When cubic lanthanum trihydride is calculated with DFT (PBE), the atomic volume is 10.8 Å^3/atom. When cubic magnesium stannide (at 2 GPa) is calculated with revPBE, the atomic volume is 25.9 Å^3/atom. Experiment gives Mg2Sn (Fm-3m) at ambient pressure a volume of 25.73 Å³/atom (diffraction). When zinc blende beryllium telluride is calculated with PET-OMat-S (machine-learned potential), the atomic volume is 22.8 Å^3/atom. We ran DFT (PBEsol) on half-Heusler ScNiSb (F-43m) and found that its atomic volume is 18.3 Å^3/atom.